DFT results

ordered Hf0.8Ti0.2S0.2Se1.8 (Cm) / rVV10 / formation enthalpy: -1.27 eV atom⁻¹
Y6Ir3Co2NiZn3 (Imm2) / SOGGA (remark: doubtful: it includes the strain energy of another functional's geometry) / formation enthalpy: -0.51 eV atom⁻¹
ordered CdTe0.75Se0.25 (Cm) / LAK (remark: doubtful: it includes the strain energy of another functional's geometry) / formation enthalpy: -0.64 eV atom⁻¹
TiHf2TaSe8 (P2/m) / PET-OMAD-S (machine-learned potential) (remark: doubtful: it includes the strain energy of another functional's geometry) / formation enthalpy: -1.13 eV atom⁻¹
As4Sb4TeSe5 (P2/m) / r2SCAN+rVV10 / formation enthalpy: -0.11 eV atom⁻¹
MnAuZn2 (I-4m2) / r²SCAN / formation enthalpy: -0.20 eV atom⁻¹
manganese monogermanide (P6/mmm) / r2SCAN+rVV10 (remark: doubtful: it includes the strain energy of another functional's geometry) / formation enthalpy: -0.15 eV atom⁻¹
ordered Cd0.8Zn0.2Se0.4S0.4Te0.2 (C2) / GGA-PBEsol / formation enthalpy: -0.54 eV atom⁻¹
VCrRuGa (F-43m) / GGA-PBEsol (remark: doubtful) / formation enthalpy: -0.22 eV atom⁻¹
Pd2Cu7Al3 (Imm2) / HSE (remark: doubtful: it includes the strain energy of another functional's geometry) / formation enthalpy: -0.38 eV atom⁻¹
Sr3Pb5O8 (Cm) / rev-vdW-DF2 / formation enthalpy: -1.87 eV atom⁻¹
MnAlSi (Pnma) / PET-OMat-S (machine-learned potential) / formation enthalpy: -0.39 eV atom⁻¹
Mg6ZnInGa (P-62c) / MS2 (remark: doubtful: it includes the strain energy of another functional's geometry) / formation enthalpy: -0.09 eV atom⁻¹
Mg3YLu3Co2 (Pm) / optB88-vdW (remark: doubtful: it includes the strain energy of another functional's geometry) / formation enthalpy: -0.19 eV atom⁻¹
ScCo2 (P63/mmc) / HSE (remark: doubtful: it includes the strain energy of another functional's geometry) / formation enthalpy: -0.31 eV atom⁻¹; vs experimental value: ScCo2 (Fd-3m): formation enthalpy -97.49 kJ/mol (powder, direct synthesis calorimetry)
CaY2Cu (P4/mmm) / r2SCAN+SOC (remark: doubtful: it includes the strain energy of another functional's geometry) / formation enthalpy: -0.06 eV atom⁻¹
Au2Ag3 (Immm) / MS-B86bl (remark: doubtful: it includes the strain energy of another functional's geometry) / formation enthalpy: -0.06 eV atom⁻¹
In5SbTe9 (P31m) / mBEEF (remark: doubtful: it includes the strain energy of another functional's geometry) / formation enthalpy: -0.26 eV atom⁻¹
TaRuAu (I4mm) / N12 / formation enthalpy: -0.15 eV atom⁻¹
BaSrCaTaO6 (Cm) / OFR2 (remark: doubtful: it includes the strain energy of another functional's geometry) / formation enthalpy: -2.90 eV atom⁻¹
LaBiO2Se (P21/m) / GGA-PBEsol / formation enthalpy: -2.08 eV atom⁻¹
ordered Cd0.25Hg0.75S0.75Se0.25 (Amm2) / r²SCAN (remark: doubtful) / formation enthalpy: -0.34 eV atom⁻¹
MnCo4Pd (P2/m) / GGA-PBEsol / formation enthalpy: 0.10 eV atom⁻¹
Sr8TeSe3H8 (C2/m) / BEEF-vdW (remark: doubtful: it includes the strain energy of another functional's geometry) / formation enthalpy: -1.12 eV atom⁻¹
Sr3BiO6 (R-3) / r²SCAN / formation enthalpy: -2.15 eV atom⁻¹
B12SbP (R3m) / GGA-PBEsol / formation enthalpy: -0.11 eV atom⁻¹
Pd2Ni2AgIn5 (P3m1) / optPBE-vdW (remark: doubtful: it includes the strain energy of another functional's geometry) / formation enthalpy: -0.19 eV atom⁻¹
Ca2PtAu (P21/m) / r²SCAN / formation enthalpy: -0.93 eV atom⁻¹
MnPtRhPd6 (Cm) / HSE (remark: not the ground state; doubtful: it includes the strain energy of another functional's geometry) / formation enthalpy: -0.25 eV atom⁻¹
TiAgAl2 (I-4m2) / r²SCAN / formation enthalpy: -0.16 eV atom⁻¹
In3AlGa2P6 (Cm) / r2SCAN+rVV10 / formation enthalpy: -0.45 eV atom⁻¹
ordered ZrSiTe0.5Se0.25S0.25 (I4mm) / r²SCAN / formation enthalpy: -1.07 eV atom⁻¹